DFT results

At the PW91 level, Ga₂AlSb₃(112̄0) [P3m1] (4.4 Å film) shows an E_vac − E_CBM of 3.63 eV.
At the PBEsol+U level, rutile TiO₂(110) (9.7 Å film) shows an ionization potential (IP) of 7.28 eV. Experimentally, it has an ionisation energy of 8.2 eV ((110) face).
At the SCAN level, As substituting for C (site 3 of 4) in Si5C4Ge [Cm] (1 in 12) shows an electronic density of states near the Fermi level (within about 0.4 eV) of 0.123 states/eV per atom.
At the PBE+D3(BJ) level, a sheet of Sb2Se2Te [R3m] (3 layers) shows a cleavage energy of 0.49 J m-2.